AgAl7 (space group Fm-3m, #225), substitutional Cd on the Ag site, 1 in 4
functional: PBEsol
substitution energy: 0.44 eV

CsNpCuS3 (space group Cmcm, #63)
functional: PBEsol
average volume per atom: 24.9 Å3/atom
experiment: volume 25.55 Å³/atom (100 K, diffraction)

Ti2Ir (space group I4/mmm, #139)
functional: PBEsol
C13: 145.8 GPa
C33: 276.1 GPa
C44: 129.9 GPa
ν (Hill average): 0.275
polycrystalline P-wave velocity: 5.604 km/s
transverse acoustic velocity vT in polycrystalline form: 3.124 km/s

FeCo2Ni (space group P4mm)
functional: r²SCAN
net magnetic moment μ: 1.76 Bohr magnetons per atom

Hf2TiInC (space group P2/m), Pb substituting for In, 1 in 6
functional: MS1
remark: doubtful: it includes the strain energy of another functional's geometry
substitution energy: 0.56 eV

Y6AuSe5 (space group C2/m, #12)
functional: PBEsol
E_f: -1.72 eV/atom

GaTaO4 (space group Pbcn, #60), substitutional Si on the Ga site, 1 in 8
functional: HSE06
calculated largest energy gap near the Fermi level: 4.597 eV
calculated E_LUMO − E_HOMO: 0.000 eV
experiment: undoped GaTaO4 (P2/c): band gap 4.61 eV (powder, diffuse reflectance)

ordered Cs0.5K1.5CuP (space group Pm, #6)
functional: r²SCAN
length of lattice vector a: 6.006 Å
cell length b: 5.825 Å
length of lattice vector c: 6.716 Å

Fr4TlBr5(110) slab (space group I4, #79), 16.0 Å film
functional: HSE06
EA: 0.97 eV

GaAl2As2Sb (space group P1, #1), neutral antisite Ga on the As sublattice (site 2 of 4), 48-atom cell, from the pure elements
functional: HSE06
remark: doubtful: it includes the strain energy of another functional's geometry
E_form: 3.01 eV

Co2ZrSi2 (space group I4/mmm, #139)
functional: WC
electronic DOS in a window of about ±0.4 eV centered on the Fermi energy: 0.575 states/eV per atom

Rh2Zn (space group I4/mmm, #139), substitutional Mg on the Zn site, 1 in 9
functional: N12
electronic DOS in a window of about ±0.4 eV centered on the Fermi energy: 1.173 states/eV per atom

Ba3FeSb2O6 (space group P-3m1, #164)
functional: PBEsol
remark: not the ground state
E_f: -1.88 eV/atom

Ba2WO3F4 (space group Cc, #9), substitutional Br on the O site (site 3 of 3), 1 in 12
functional: PBEsol
net μ_spin per cell: 1 μ_B
max. atomic spin moment ms: 0.167 μ_B

LiCd2AlSe4 (space group I-4, #82), neutral missing Al atom, 40-atom cell, from the pure elements
functional: HSE06
remark: doubtful: it includes the strain energy of another functional's geometry
E_form: 6.09 eV

Li3In2(10-11) slab (space group R-3m, #166), 11.7 Å film
functional: PBEsol
work function φ: 3.37 eV